Calculated properties

DFT (PBEsol) predicts that the (100) surface of CoPtSi2 [Pmn21] (6.8 Å film) has an E_surf of 2.20 J/m2.
DFT (PBE) predicts that the (010) surface of Li3AuS2 [Ibam] (16.9 Å film) (remark: doubtful: it includes the strain energy of another functional's geometry) has an E_surf of 0.49 J/m2.
DFT (PBE) gives a freestanding sheet of CdGeBr4Cl2 an E_vac − E_CBM of 5.17 eV.
SevenNet-0 (machine-learned potential) gives Sb at the Mo position in MoVS4 (molybdenum vanadium sulfide) [P-6m2] (1 in 4) (remark: doubtful: it includes the strain energy of another functional's geometry) a substitution energy E_sub of 3.48 eV.
DFT (PBE) gives LaLuAl2O6 [I-42m] a bulk modulus B of 192 GPa.
DFT (PBE) predicts that Ga4Sb2AsP [P-42m] has a ρ_calc of 5.020 g/cm^3, an avg. NN distance r_NN of 2.512 angstrom, an a of 5.917 angstrom, a lattice constant c of 5.936 angstrom, a mean nearest-neighbour (NN) distance of arsenic for a coordination number of 4 of 2.529 angstrom and a mean nearest-neighbour (NN) distance of antimony for a coordination number of 4 of 2.642 angstrom.
DFT (PBEsol) gives ordered Sn0.5Ge0.5Te [Cm] an a of 7.436 angstrom, a cell parameter along the b axis of 4.295 angstrom, a lattice constant c of 7.527 angstrom, a ρ_calc of 6.543 g/cm^3, an avg. NN distance r_NN of 2.929 angstrom and a lattice parameter β (conventional cell) of 109.5 degrees.
As measured, LiAlO2 (P41212) has a volume of 10.52 Å³/atom (diffraction). rigid-ion Morse (force field) gives α-lithium metaaluminate a mean atomic volume of 7.9 Å^3/atom.
DFT (r2SCAN) gives AgTe2Se [I4/mmm] (remark: doubtful: it includes the strain energy of another functional's geometry) a formation energy of -0.04 eV per atom.
PBE+D3(BJ) gives a freestanding sheet of 3R-Nb2CS2 (2 layers) a cleavage energy of 0.62 J/m2.
PBE+D3(BJ) gives a sheet of In6Se5S [Cm] (2 layers) a calculated smallest direct gap of 1.141 eV.
DFT (r2SCAN) gives SnSi5C6 [P3m1] a calculated largest E_g near the Fermi energy of 1.005 eV and a calculated E_gap (HOMO-LUMO) of 1.005 eV.